Calculated properties

B1WC predicts that trigonal Ba3Mg2Cu2As4 in P-3m1 (under uniaxial strain of +1% in the [11-20] direction) has a calculated lowest direct bandgap of 1.290 eV.
PBEsol predicts that monoclinic Y4SnSbS2 in P2/m ((010) in-plane biaxial strain of -0.8%) has a density of electronic states g(E) within roughly 0.2 eV on either side of the Fermi level of 0.413 states/eV per atom, a strain energy of 1.088 meV atom⁻¹ and a direction-averaged in-plane stress σip (positive for tension) of -0.949 GPa.
evGW@r2SCAN predicts that rhombohedral In4Al2P3Sb2As in R3 has a calculated energy band gap of 0.51 eV.
mTASK predicts that Na2TlNbO4 in I-42m (+2% biaxial strain in the (110) plane, other dimensions held) has a hole eff. mass (directional harmonic avg.) of 2.426 m₀.
r2SCAN gives tetragonal V3Fe4 in I4/mmm ((001) in-plane biaxial strain of -2%) (remark: doubtful) a calculated energy band gap of 0.00 eV.
SevenNet-l3i5 (machine-learned potential) gives trigonal Ni2CoCuIn2 in P3m1 ((0001) in-plane biaxial strain of +3%) a cell volume per atom of 14.7 Å^3/atom.
LDA gives Rb3KCu2Sb2 in Pm (-3.6% uniaxial strain along [100]) a calculated lowest direct bandgap of 0.982 eV.
SCAN+rVV10 gives monoclinic MnReB8 in P2/m (with the lattice vectors of MnFeB8) a density of electronic states g(E) within roughly 0.2 eV on either side of the Fermi level of 0.170 states/eV per atom, a spin polarisation near the Fermi level of -21.19 % and a largest local magnetic moment (spin contribution) of 0.620 μ_B.
PBEsol gives tetragonal TiFe2Al in P4/mmm ((100) in-plane biaxial strain of -1.5%) a lattice constant c of 5.633 Å, a mass per unit volume of 6.587 g/cm3, an average nearest-neighbor distance ⟨dNN⟩ of 2.480 Å, a minimum first-shell distance around Fe of 2.478 Å, a longest Fe–neighbour distance in the first coordination sphere of 2.486 Å and a (100) out-of-plane strain of 1.236 %.
HSE06 gives CoPt7 in Fm-3m (spins ferromagnetic) a calculated energy band gap of 0.00 eV.
r2SCAN gives rhombohedral Mg4Ge3Se5Te2 in R3m (with the lattice vectors of Mg4Sn3Se5Te2) a calculated lowest direct bandgap of 1.268 eV.
HSE06+D3 gives rhombohedral GeCl3 in R-3 (at 1 GPa) a calculated energy band gap of 4.92 eV.
HSE06 gives rhombohedral BaSrIrMg in R3m a calculated energy band gap of 0.00 eV.
r2SCAN predicts that MnP-type rhodium germanide has a cell volume per atom of 15.1 Å^3/atom. Measurements on it find a volume of 15.01 Å³/atom (diffraction).
PBEsol gives monoclinic Ag8Al in C2/m a formation energy of -0.05 eV/atom.
r2SCAN predicts that monoclinic PdPtCu2O4 in P2/m (under uniaxial strain of -1% in the [001] direction) has a longest Pt–neighbour distance in the first coordination sphere of 1.918 Å and an average lateral strain of 0.448 %.
rVV10 predicts that trigonal Ta2MoSe4Te2 in P3m1 has a calculated energy band gap of 0.00 eV.
r2SCAN predicts that orthorhombic NiCuAl2 in Imm2 has a cell volume per atom of 12.7 Å^3/atom.
r2SCAN predicts that orthorhombic perovskite calcium zirconate (under uniaxial strain of +1.6% in the [010] direction) has a calculated energy band gap of 4.59 eV.
PET-OMAD-S (machine-learned potential) predicts that orthorhombic CaIrPb2 in Cmcm ((001) in-plane biaxial strain of +2%) has a strain energy of 3.769 meV atom⁻¹ and a direction-averaged in-plane stress σip (positive for tension) of 1.188 GPa.
PET-OMat-S (machine-learned potential) predicts that hexagonal Co4RuNi in P-6m2 has a formation energy of 0.08 eV/atom.
rVV10 gives trigonal RhC6N6H3 in P-31m (+2.4% biaxial (0001) strain at constant perpendicular cell length) (remark: doubtful) a hole eff. mass (directional harmonic avg.) of 2.926 m₀.
r2SCAN gives orthorhombic Ta3Rh5 in Cmmm ((010) in-plane biaxial strain of +1.2%) a cell volume per atom of 15.4 Å^3/atom.
r2SCAN predicts that tetragonal ScCrO4 in I41/amd (FM state) has a lattice parameter along the a axis of 6.797 Å, a lattice constant c of 6.093 Å, a mass per unit volume of 3.798 g/cm3 and an average nearest-neighbor distance ⟨dNN⟩ of 1.775 Å.